We ran r2SCAN on Pb3O4 (space group Pbam) (remark: without LO-TO splitting) and found that its highest optical phonon frequency at Γ is 516 cm-1. Experimentally, Pb3O4 (minium, P42/mbc) has a highest zone-centre phonon of 548 cm⁻¹ (powder, 295 K, micro-Raman).
When Li2P2S6 (space group C2/m) is calculated with r2SCAN+D4 (remark: without LO-TO splitting), the highest optical phonon frequency at Γ is 647 cm-1.